Computed values

Sr₄TeSe₃ (Pmmm); r2SCAN (remark: without LO-TO splitting); maximum zone-center phonon frequency (no LO-TO splitting): 166 cm^-1
Ti₄CN₃ (P3̄m1); PET-OMat-S (machine-learned potential) (remark: without LO-TO splitting); maximum zone-center phonon frequency (no LO-TO splitting): 724 cm^-1
Hf₂ZnCd (P4/mmm); r2SCAN; out-of-plane (c-axis) ρλ product: 20.30 10⁻¹⁶ Ω m²
Zr₃SSe₅ (P3m1), external pressure of 1 GPa; r2SCAN+D3(BJ); lattice parameter a: 3.749 Å; c: 17.99 Å; crystal density: 5.313 g/cm³; average nearest-neighbor distance: 2.654 Å; shortest Zr–neighbor distance in the first coordination shell: 2.562 Å; largest Zr–ligand distance in the first coordination shell: 2.693 Å
purple plague (AuAl2) (Fm-3m); LDA; frequency of the lowest Γ-point optical mode (negative values denote imaginary frequencies): 233.8 cm^-1
HfSnTe₄ (P3m1); rVV10; bulk modulus: 28 GPa
PdMn₇ (Fm3̄m); PBEsol; average volume per atom: 11.0 Å³ per atom
BeCdGeS3O (P1); SCAN0; mixing enthalpy with respect to I4̄ BeCdGeO₄ and I4̄ BeCdGeS₄: 41.36 meV per atom
K2UO4 (I4/mmm); MACE-MPA-0 (machine-learned potential); heat of formation: -2.82 eV per atom [experimental value: formation enthalpy = -1921 kJ/mol (298.15 K, National Bureau of Standards evaluation of thermochemical measurements)]
HfZr₂O₆ (Cm); MACE-MPA-0 (machine-learned potential); Hill shear modulus: 58.29 GPa; Hill Young's modulus E_H: 153.6 GPa; Hill-averaged Poisson ratio: 0.317; longitudinal sound speed in the polycrystalline material: 6.047 km s⁻¹; polycrystalline transverse sound velocity: 3.128 km s⁻¹; elastic Debye temperature θ_D: 431.0 K
BeZnGe₂N₄ (I4̄); r2SCAN+D3(BJ)+SOC; orientationally averaged effective hole mass (harmonic average): 0.529 m0
Sb₂O₂Se (P2₁/m); MACE-MPA-0+D3(BJ) (machine-learned potential); average volume per atom: 21.2 Å³ per atom
RaSnF₆ (R3̄), external pressure of 6 GPa; TASK; computed minimum vertical band gap: 8.021 eV
CsRb₄ICl₄ (Imm2); r2SCAN; m_e*: 0.42 m0
TaVGa (Imma); N12; heat of formation: -0.29 eV per atom
RbK₃Na₂As₂ (P3m1); TPSS (remark: doubtful: the gap is so narrow that the bands may be inverted); orientationally averaged effective hole mass (harmonic average): 0.854 m0